Simulation summary

| compound | space group | functional | average volume per atom [Å³ per atom] | measured |
|---|---|---|---|---|
| fluorite-type PtGa2 | Fm-3m, no. 225 | r2SCAN | 17.4 | volume 17.21 Å³/atom (diffraction) |
| α-tin monoxide | - | PBE+D3 | 18.4 | volume 17.48 Å³/atom (diffraction) |
| GaSn | I-4m2, no. 119 | PET-OMAD-S (machine-learned potential) | 22.5 | - |
| CoNiTi2O6 | R3 | CHGNet 0.3.0 (machine-learned potential) | 10.5 | - |
| Cu6AsPS8 | Pm | PET-OMat-S (machine-learned potential) | 18.0 | - |
| PdNiSi2 | Pmn21 | LDA | 13.0 | - |
| Si2CGe | Pmn21 | PET-OMat-S (machine-learned potential) | 15.1 | - |
| Nb2AsP | Imm2, no. 44 | PET-MAD-S 1.6 (machine-learned potential) | 16.8 | - |
| Hf2ZrSSe5 | Cm, no. 8 | r2SCAN+D3(BJ) | 24.8 | - |
| CdHgZn2Se3S | Pm, no. 6 | MACE-MPA-0+D3(BJ) (machine-learned potential) | 24.9 | - |
| layered hexagonal aluminum nitride | P6_3/mmc, no. 194 | PBE | 9.9 | AlN (P63mc): volume 10.43 Å³/atom (diffraction) |
| RhCo2NiAl4 | P4/mmm | PBE | 12.3 | - |